AlSc₃Si₂ (Immm) was studied in DFT-r2SCAN, where its atomic volume equals 19 Å³ per atom.
Sr2Ti3O8 (C2/m) was studied in DFT-r2SCAN, where its atomic volume equals 12 Å³ per atom.
filled skutterudite As₁₂Fe₄La was studied in DFT-r2SCAN, where its atomic volume equals 17 Å³ per atom.
β-O₂Pt (Pnnm) was studied in r²SCANh, where its atomic volume equals 11 Å³ per atom.
O₃SrTe (R3̄) was studied in DFT-r2SCAN, where its atomic volume equals 20 Å³ per atom. When O3SrTe (C2) is measured, the volume is 17.89 Å³/atom (295 K, diffraction).
Within DFT-r2SCAN, CaInPd (Pnma) is found to have an atomic volume of 23 Å³ per atom.
Within DFT-r2SCAN, AsPSnZn (I2₁2₁2₁) is found to have an atomic volume of 24 Å³ per atom.
Within DFT-r2SCAN, Ba₂S₃ (I4₁md) is found to have an atomic volume of 29 Å³ per atom.